Computed values

According to MACE-MPA-0 (machine-learned potential), PdPtGe (palladium platinum germanide) [P6₃mc, No. 186] has a lowest optical phonon at the zone centre (negative if imaginary) of 74.05 cm⁻¹.
When InVO4 (Cmcm) is measured, the volume is 13.53 Å³/atom (diffraction). At the r2SCAN meta-GGA level, wolframite-type indium vanadate shows a volume of 11.0 Å³ per atom.
According to LDA (VWN), Sn₃C₂ (tin carbide) [I4̄m2, No. 119] (remark: doubtful) has a density of states within about 0.2 eV of the Fermi level of 0.366 states/eV per atom.
At the HSE06 hybrid DFT level, Al₂B₄NAs₅ [Cm, No. 8] (remark: doubtful: it includes the strain energy of another functional's geometry) shows an energy of formation of -0.10 eV per atom.
At the DFT (PBEsol) level, intermetallic VRu [Imma, No. 74] shows a density of states within about 0.2 eV of the Fermi level of 0.896 states/eV per atom and a mean Fermi velocity of 3.654 10⁵ m/s.
At the TASK level, MgPb3S3Se [R3m] (+1.5% biaxial strain in the (0001) plane) shows a median energy of the optical transitions of 4.445 eV.
According to HSE06+D3(BJ), C₄H₁₀N₂S₄ [P2₁/c, No. 14] (under an applied pressure of 6 GPa) has a calculated band gap of 0.00 eV.
According to r2SCAN meta-GGA, La5Ag4Si [P4/mmm] has a density of states within about 0.2 eV of the Fermi level of 0.829 states/eV per atom.
According to SOGGA, C10H10Br6IN2P [C2/m] (remark: doubtful) has a hole mass (harmonic mean over directions) of 1.320 m_e.
At the BEEF-vdW level, intermetallic Co₂Ni₃Pt₅Cu₆ [P1, No. 1] (P1 ordered phase, 47% dissimilar pairs) shows a net moment of 0.36 μB per atom.
According to r2SCAN meta-GGA, Li₂TaO₃ (lithium tantalum oxide) [C2/m, No. 12] (ordered, space group Immm) has a density of states within about 0.4 eV of the Fermi level of 0.173 states/eV per atom and an energy relative to the C2/m order of -5.006 meV/atom.
According to PET-OMat-S (machine-learned potential), PdNi12Ag3 [P4/mmm] has a volume of 12.3 Å³ per atom.
According to DFT (PBEsol), intermetallic Sc₆Pd₂Ga₃Sn [I4mm, No. 107] has an energy of formation of -0.72 eV per atom.
According to HSE06 hybrid DFT, Ba6MgPbO2 [Fm-3m] (-1% biaxial strain in the (001) plane) has a calculated band gap of 0.00 eV.
According to r2SCAN meta-GGA, intermetallic U₂Ni₃Al [P6₃/mmc, No. 194] (+1.6% uniaxial deformation along [112̄0]) has a density of states within about 0.4 eV of the Fermi level of 1.156 states/eV per atom, a spin polarisation near the Fermi level of 14.97 % and a largest spin moment on one atom of 1.323 μB.
At the r2SCAN meta-GGA level, BeMgO2 [I-42d] shows an elastic constant C33 of 168.2 GPa, an elastic constant C44 of 133.8 GPa, a Poisson's ratio (Hill average) of 0.301, a longitudinal speed of sound in a polycrystal of 9.408 km/s, a transverse speed of sound in a polycrystal of 5.018 km/s and an elastic Debye temperature of 801.4 K.